Compound	Symmetry	System	Method	Result	experiment
(310) Sc2Ir5BeB2 surface	P4/mbm	-	DFT-r2SCAN	surface energy σ 2.6 J m⁻²	-
beta-Sr2SiO4	P21/c	-	a learned potential, at 300 K with vibrations, on a structure that the potential relaxed and DFT didn't	volume at 300 K from a machine-learned potential including vibrational effects 13.96 Å^3/atom	-
(110) quadruple perovskite YCu3Fe4O12 surface	Im-3	-	DFT-r2SCAN	surface energy σ 1.1 J m⁻²	-
TlSbTe2	R-3m	-	r2SCAN+rVV10	ΔE_f -0.2 eV atom⁻¹	-
Zn5Al2S8	I-4m2	Cu interstitial	the study of a defect in DD-RSH-CAM (with r2SCAN's lattice and size correction)	min(E_T − E_V, E_C − E_T) for the deepest defect level in DD-RSH-CAM 0.94 eV	-
Mn5Co3	Im-3m	-	DFT-r2SCAN	area-weighted mean surface energy from the Wulff construction 2.278 J m⁻²; Wulff area ratio A_{hkl}/A_total for the dominant form 45 %; flatness of the equilibrium crystal shape 1; elongation of the Wulff shape 1; sphericity of the Wulff shape 0.97; formation energy of a 5-nanometer particle 0.069 eV atom⁻¹	-
AgTa2Te4	C2/m	-	r2SCAN+rVV10	bulk modulus K 63 GPa	-
Co3Ni5	Cmmm	-	DFT-r2SCAN	ΔE_f 0.0 eV atom⁻¹	-
(102) ErCuSb2 surface	P4/nmm	-	DFT-r2SCAN	r2SCAN molecular adsorption energy of H2 -0.19 eV	-
CaCu5-type SrCu5	-	-	DFT-r2SCAN	volume 16 Å^3/atom	volume = 16.21 Å³/atom (diffraction)
(001) Hf2AlGe3 surface	Amm2	-	DFT-r2SCAN	meta-GGA (r2SCAN) adsorption energy for *F -1.335 eV	-
Ca2(O2)F2	C2/m	-	DFT-r2SCAN	mass density 3.18 g/cc; decomposition energy ΔE_d (compound minus competing phases) 5 meV atom⁻¹; cohesive energy 5.13 eV atom⁻¹	-
(100) ZnInGaSe4 surface	I-4	-	r2SCAN+rVV10	ionization potential 6.1 eV	-
Ca8PbZn7O16	Cm	-	r2SCANh	ΔE_f -2.3 eV atom⁻¹	-
(001) Eu2CoAl4Si2 surface	I4/mmm	-	RPBE	DFT-RPBE adsorption energy E_ads of H 0.36 eV	-
Ba3MoO6	P21/c	-	an optimally tuned hybrid (PBE-based)	optimally tuned α_SR 19.6 %; spread of the Wannier function used for tuning 1.55 Å²	-